DFT results

Task: estimate the DFT (r2SCAN) result for ThGa2 in #191.
Answer: theoretical density 9.27 g/cm3, E_hull (compound itself excluded from the hull) 6 meV per atom, energy of cohesion 4.61 eV/atom and DOS(EF) 0.19 per eV per atom

Task: estimate the DFT (r2SCAN) result for LiMgPS4 in #82 (remark: without LO-TO splitting).
Answer: highest phonon wavenumber at q = 0 (without LO–TO splitting) 555 cm⁻¹

Task: estimate the AMSET in r²SCAN with spin-orbit coupling result for CsNdO2 in #194.
Answer: AMSET-calculated hole mobility μh at 300 K 4 cm² V⁻¹ s⁻¹ and thermoelectric power from AMSET for 10¹⁹ holes/cm³ at 300 K 477 μV K⁻¹

Q: What does DFT (r2SCAN) give for K2SiO3 in Cmcm?
A: The high-frequency relative permittivity is 2.39.

Experimentally, In2S3 (I41/amd) has an electronic permittivity of 6.5.
Q: What does DFT (r2SCAN) give for In2S3 in #109?
A: The electronic part of the relative permittivity at the r²SCAN level is 4.27.

Q: What does DFT (r2SCAN) give for SrZr4(AsO4)6 in R-3?
A: The mean atomic volume is 16 Å³/atom.

Task: estimate the DFT (r2SCAN) result for LuPd2Zn in #225.
Answer: mean absorption cross section per unit volume of a small sphere in water at wavelengths from 700 to 1350 nm 2.8 μm² per μm³ and mean absorption cross section per unit volume of a small sphere in water at wavelengths from 400 to 700 nm 36.4 μm² per μm³

Q: What does hybrid DFT (HSE06) give for CdGaSbSe in #160?
A: The calculated band-gap energy is 1.0 eV.

Task: estimate the r²SCAN+rVV10 result for GeBrCl in #62.
Answer: formation energy per atom -0.7 eV/atom

Q: What does r²SCAN+rVV10 give for LiCa2CuBi4 in #115?
A: The total magnetic moment per atom is 0.0 μB per atom.

When Bi4O7 (P-1) is measured, the volume is 15.47 Å³/atom (diffraction).
Task: estimate the r²SCAN+rVV10 result for Bi4O7 in #4.
Answer: mean atomic volume 15 Å³/atom

Task: estimate the DFT (r2SCAN) result for KNbMoN4 in #82.
Answer: mean atomic volume 20 Å³/atom

Q: What does DFT (r2SCAN) give for MoReGa5Ge in #65?
A: The theoretical density is 7.77 g/cm3, the E_hull (compound itself excluded from the hull) is 91 meV per atom, the energy of cohesion is 3.97 eV/atom and the DOS(EF) is 0.44 per eV per atom.

Task: estimate the DFT (r2SCAN) result for Hf6OsAl2 in #189.
Answer: mean atomic volume 20 Å³/atom

Q: What does hybrid DFT (HSE06) give for HgZnSe2 in #122?
A: The calculated band-gap energy is 1.0 eV.

Task: estimate the derived from a calculation of effective masses (r²SCAN on HSE06+D3's structure, without spin-orbit coupling) result for Bi2S2IBr in #13.
Answer: mean intralayer effective mass of holes with the r²SCAN functional 0.71 m_e